First-principles data

We ran PBE on Mn3Ir2Al3 [P-6m2] (under uniaxial strain of +2% in the [0001] direction, other dimensions fixed) and found that its average nearest-neighbor distance is 2.534 Å, its d_min(Al–first shell) is 2.454 Å and its d_max from Al to its first coordination shell is 2.817 Å. We ran PBEsol on Hf4Si3Ge [P2/m] and found that its heat of formation is -0.54 eV per atom. We ran PBE on 2H-GaAgO2 and found that its static relative permittivity is 11.5. We ran PET-MAD-S 1.6 (machine-learned potential) on ScNbGa2Sb2 [Amm2] (+2.4% isotropic strain within the (001) plane) and found that its V/N is 20.4 Å³/atom. When Ta3CN2 [Pmm2] (under uniaxial strain of -2.4% in the [100] direction, other dimensions fixed) is calculated with PBEsol, the electronic DOS in a window of about ±0.4 eV centered on the Fermi energy is 0.239 states/eV per atom, the strain energy E_s is 15.09 meV atom⁻¹ and the applied uniaxial stress (σ > 0 for tension) is -17.95 GPa. We ran LDA on ZrPbSi3Ge5 [P1] and found that its lowest zone-center optical phonon frequency (negative if imaginary) is 36.64 1/cm. We ran PET-MAD-S 1.6 (machine-learned potential) on Nb3Mo5N8 [Cm] and found that its V/N is 10.4 Å³/atom. When AgCuAl2 [R3m] (-2% isotropic strain within the (11-20) plane) is calculated with PBE (remark: doubtful), the mean Fermi velocity ⟨v_F⟩ is 8.012 10⁵ m/s. We ran PBE on Fe20B6Sn3 [Fm-3m] and found that its highest spin moment of any atom is 2.230 μ_B. We ran GFN1-xTB (tight binding) on 4H-copper [P6_3/mmc] and found that its V/N is 14.0 Å³/atom. In the lab, Cu (Fm-3m) shows a volume of 11.60 Å³/atom (diffraction). When Cu2GaAlO4 [P-3m1] is calculated with SevenNet-l3i5+D3(BJ) (machine-learned potential), the V/N is 10.5 Å³/atom. When titanium (Ti) [Fm-3m] is calculated with LDA, the second-order elastic constant C44 is 55.58 GPa. When TiSnTe4 [P2/m] (under uniaxial strain of +2% in the [010] direction, other dimensions fixed) is calculated with r²SCAN+D3(BJ)-ATM, the electronic DOS in a window of about ±0.2 eV centered on the Fermi energy is 0.405 states/eV per atom, the strain energy E_s is 3.024 meV atom⁻¹ and the applied uniaxial stress (σ > 0 for tension) is 1.500 GPa. We ran MACE-MPA-0 (machine-learned potential) on TiCoZn2 [Fm-3m] (remark: without LO-TO splitting) and found that its maximum zone-center phonon frequency (no LO-TO splitting) is 252 1/cm. We ran PBEsol on Sb2RuFeO6 [Pmm2] (remark: doubtful) and found that its heat of formation is -1.02 eV per atom. When TaNbC2 [P4/mmm] (+1.5% isotropic strain within the (110) plane) is calculated with PBEsol, the unit-cell parameter a is 3.158 Å, the length of lattice vector c is 4.509 Å, the density ρ is 11.00 g/cc, the average nearest-neighbor distance is 2.211 Å, the d_min(C–first shell) is 2.211 Å and the d_max from C to its first coordination shell is 2.255 Å.